{"compound": "CoAgGe2", "space_group": "Pmn2_1, #31", "system": "at 4.5 GPa", "method": "PW91", "N(E) within ~0.2 eV of E_F [states/eV per atom]": 0.383}
{"compound": "NbAl2", "space_group": "I4/mmm, #139", "system": "on the lattice of MoAl2", "method": "DFT-PBEsol", "N(E) within ~0.2 eV of E_F [states/eV per atom]": 1.070, "mean carrier speed at the Fermi energy [10⁵ m/s]": 3.224}
{"compound": "TiPt2S6", "space_group": "P-3m1, #164", "method": "PBE+D3(BJ)", "N(E) within ~0.2 eV of E_F [states/eV per atom]": 0.184}
{"compound": "NaCl-type scandium antimonide", "method": "DFT (LDA)", "N(E) within ~0.2 eV of E_F [states/eV per atom]": 0.187, "mean carrier speed at the Fermi energy [10⁵ m/s]": 6.510}
{"compound": "RuCoNiAl6", "space_group": "P3m1, #156", "method": "DFT-PBEsol", "N(E) within ~0.2 eV of E_F [states/eV per atom]": 0.514}
{"compound": "Ga2Sb3N4As", "space_group": "Imm2, #44", "system": "on the lattice of Ga2Al3N4As", "method": "DFT-r2SCAN", "remark": "doubtful", "N(E) within ~0.2 eV of E_F [states/eV per atom]": 0.281}
{"compound": "Ga2AlBSb4", "space_group": "R3m, #160", "method": "DFT-PBEsol", "N(E) within ~0.2 eV of E_F [states/eV per atom]": 0.040}
{"compound": "RuAs", "space_group": "Pnma", "system": "-3% uniaxial strain along [001], other dimensions held", "method": "DFT-r2SCAN", "N(E) within ~0.2 eV of E_F [states/eV per atom]": 0.662, "strain energy per atom [meV/atom]": 13.22, "uniaxial stress (tension positive) [GPa]": -9.414}
{"compound": "CoAu2Ag", "space_group": "Pmm2", "method": "DFT-PBE", "N(E) within ~0.2 eV of E_F [states/eV per atom]": 0.976, "mean carrier speed at the Fermi energy [10⁵ m/s]": 2.923, "spin polarization P close to the Fermi level [%]": -68.00, "maximum local spin moment [μ_B]": 1.833}
{"compound": "rutile tungsten dioxide", "space_group": "P4_2/mnm, #136", "method": "DFT-PBE", "N(E) within ~0.2 eV of E_F [states/eV per atom]": 0.260, "G_H [GPa]": 151.8, "Young's modulus E in the Hill approximation [GPa]": 387.7, "elastic modulus C11 [GPa]": 428.3, "elastic modulus C12 [GPa]": 322.2, "elastic modulus C13 [GPa]": 152.2}
{"compound": "diniobium carbide (Nb2C)", "space_group": "P-3m1, #164", "system": "+1.6% biaxial strain in the (0001) plane", "method": "DFT-PBE", "N(E) within ~0.2 eV of E_F [states/eV per atom]": 0.493, "strain energy per atom [meV/atom]": 10.18, "⟨σ_∥⟩ (tension positive) [GPa]": 7.089}
{"compound": "GeC3Si6", "space_group": "Cm", "system": "+1% biaxial strain in the (001) plane", "method": "DFT-PBEsol", "N(E) within ~0.2 eV of E_F [states/eV per atom]": 0.111, "strain energy per atom [meV/atom]": 1.793, "⟨σ_∥⟩ (tension positive) [GPa]": 2.131}
{"compound": "PdNi3", "space_group": "Cmmm", "method": "DFT (LDA)", "N(E) within ~0.2 eV of E_F [states/eV per atom]": 1.665, "mean carrier speed at the Fermi energy [10⁵ m/s]": 2.380, "spin polarization P close to the Fermi level [%]": -74.56, "maximum local spin moment [μ_B]": 0.693}
{"compound": "bcc vanadium", "method": "DFT-PBEsol", "N(E) within ~0.2 eV of E_F [states/eV per atom]": 1.709, "mean carrier speed at the Fermi energy [10⁵ m/s]": 4.091, "G_H [GPa]": 35.32, "Young's modulus E in the Hill approximation [GPa]": 100.0, "elastic modulus C11 [GPa]": 291.1, "elastic modulus C12 [GPa]": 151.6, "expt.": "shear modulus = 47.9 GPa (by shock compression), Young's modulus = 132 GPa, C11 = 229 GPa (single crystal, 300 K), C12 = 118.7 GPa (cubic, single crystal, 300 K)"}
{"compound": "Mn2GaAl2Ge", "space_group": "P4mm, #99", "method": "DFT-PBEsol", "N(E) within ~0.2 eV of E_F [states/eV per atom]": 0.301, "spin polarization P close to the Fermi level [%]": -3.37, "maximum local spin moment [μ_B]": 1.979}
{"compound": "L10 NiCu", "method": "DFT-r2SCAN", "remark": "doubtful", "N(E) within ~0.2 eV of E_F [states/eV per atom]": 1.044}
{"compound": "HfW3Si3Ge", "space_group": "Pm", "method": "DFT-r2SCAN", "N(E) within ~0.2 eV of E_F [states/eV per atom]": 0.388}
{"compound": "Na4MgAu", "space_group": "I422", "system": "+3% biaxial strain in the (110) plane, other dimensions held", "method": "DFT-PBE", "N(E) within ~0.2 eV of E_F [states/eV per atom]": 0.406, "strain energy per atom [meV/atom]": 6.964, "⟨σ_∥⟩ (tension positive) [GPa]": 1.188}
{"compound": "RuNi2Ge", "space_group": "Fm-3m, #225", "system": "on the lattice of RuNi2Cd", "method": "MS2", "N(E) within ~0.2 eV of E_F [states/eV per atom]": 1.114, "mean carrier speed at the Fermi energy [10⁵ m/s]": 2.890, "spin polarization P close to the Fermi level [%]": -36.36, "maximum local spin moment [μ_B]": 1.308}
{"compound": "ZnAg3", "space_group": "Pm-3m, #221", "method": "PBE+SOC", "N(E) within ~0.2 eV of E_F [states/eV per atom]": 0.279, "mean carrier speed at the Fermi energy [10⁵ m/s]": 11.67}
{"compound": "fcc ruthenium", "method": "DFT-PBEsol", "N(E) within ~0.2 eV of E_F [states/eV per atom]": 1.098, "mean carrier speed at the Fermi energy [10⁵ m/s]": 6.678, "G_H [GPa]": 203.8, "Young's modulus E in the Hill approximation [GPa]": 510.5, "elastic modulus C11 [GPa]": 520.0, "elastic modulus C12 [GPa]": 255.2, "expt.": "Ru (hcp, P63/mmc): shear modulus = 173 GPa (298 K, annealed), Young's modulus = 432 GPa"}
{"compound": "W3Pt", "space_group": "P2/m, #10", "method": "revPBE", "N(E) within ~0.2 eV of E_F [states/eV per atom]": 0.759}
{"compound": "AlB2-type YB2", "space_group": "P6/mmm", "system": "-2% biaxial strain in the (0001) plane", "method": "DFT-PBE", "N(E) within ~0.2 eV of E_F [states/eV per atom]": 0.345, "mean carrier speed at the Fermi energy [10⁵ m/s]": 5.964, "⟨σ_∥⟩ (tension positive) [GPa]": -7.854}
{"compound": "CdI2-type rhodium ditelluride", "method": "PBE+D3(BJ)", "N(E) within ~0.2 eV of E_F [states/eV per atom]": 0.535, "mean carrier speed at the Fermi energy [10⁵ m/s]": 6.646, "ħω_p (directional average) [eV]": 5.707, "Drude ħω_p (ab-plane component) [eV]": 6.128, "free-carrier plasma energy in the c direction [eV]": 4.754, "direction-averaged ρλ [10⁻¹⁶ Ω m²]": 11.70}